First-principles data

- LuAl3O6 (R3), +1.6% uniaxial strain along [1-100], other dimensions held: DFT-PBE calculated band gap 4.72 eV
- AlBN2 (R3m), +2% biaxial strain in the (0001) plane, other dimensions held: DFT (r2SCAN) electron effective mass 0.42 m_e
- HfVN2 (P4/mmm), spins alternating (100) planes: DFT-PBEsol density of states within about 0.4 eV of the Fermi level 0.564 states/eV per atom, largest spin moment on one atom 1.344 μB, energy relative to the ferromagnetic start -32.76 meV per V atom
- wurtzite HgS, -1.2% uniaxial strain along [11-20]: Stillinger-Weber (force field) volume 25.0 Å³/atom [lab value: unstrained HgS (F-43m): volume 25.05 Å³/atom (diffraction)]
- CdZnTe2 (P3m1): DFT-PBEsol lattice constant a 4.435 Å, lattice constant c 21.89 Å, density 5.785 g/cm³, mean distance to the nearest neighbour 2.696 Å
- PdNb2S6 (C2/m): DFT (LDA) density of states within about 0.2 eV of the Fermi level 0.163 states/eV per atom
- rock-salt ScN (Fm-3m): DFT (r2SCAN) volume 11.4 Å³/atom [lab value: volume 11.46 Å³/atom (diffraction)]
- In6Se5S, 2D slab, +2% biaxial strain in its plane: DFT (r2SCAN) electron effective mass 0.20 m_e
- hcp Gd: DFT-PBE (remark: doubtful) density of states within about 0.2 eV of the Fermi level 1.833 states/eV per atom, mean Fermi velocity 1.883 10⁵ m/s, spin polarisation near the Fermi level -36.02 %
- GeSi3O8 (Cmmm), -1.6% biaxial strain in the (001) plane: DFT-PBE hole mass (harmonic mean over directions) 1.223 m_e
- B1 MgSe: DFT-PBEsol volume 20.2 Å³/atom
- Sn2SiGeO8 (P1), +1.6% biaxial strain in the (010) plane, other dimensions held: DFT-PBEsol calculated band gap 2.58 eV
- Al3PAs2 (P3m1): DFT-PBEsol hole mass (harmonic mean over directions) 0.268 m_e, shear modulus (Hill average) 41.41 GPa, Young's modulus (Hill average) 105.3 GPa, elastic constant C11 140.2 GPa, elastic constant C12 49.54 GPa
- SnGe4S2Se3 (R3m), -1% biaxial strain in the (10-10) plane: DFT (LDA) strain normal to the (10-10) plane 1.867 %
- Au3CuSn4 (P2/m), -2.4% biaxial strain in the (010) plane: PET-MAD-S 1.6 (machine-learned potential) energy relative to the unstrained cell 9.446 meV/atom, mean in-plane stress, positive in tension -3.007 GPa
- Cs2ClBr (P4/mmm): DFT-PBEsol volume 35.9 Å³/atom